Experimentally, IF5 (C2/c) has a volume of 15.91 Å³/atom (diffraction). According to HSE06+D3, IF₅ (Cmc2₁) has a volume of 17.0 Å³/atom. According to r²SCAN, InTlKF₇ (Immm) (100% unlike-species pairs, Imm2 ordering) has an electron effective mass m* of 0.50 m_0. According to SevenNet-l3i5 (machine-learned potential), Ge₃Si₃C₄ (R3m) has an elastic stiffness c44 of 15.29 GPa and a Hill-averaged Poisson ratio of 0.356. According to SevenNet-0 (machine-learned potential), Hg₇CdS₅Se₃ (P3m1) has a lowest zone-centre optic mode frequency (negative when imaginary) of 11.82 cm^-1.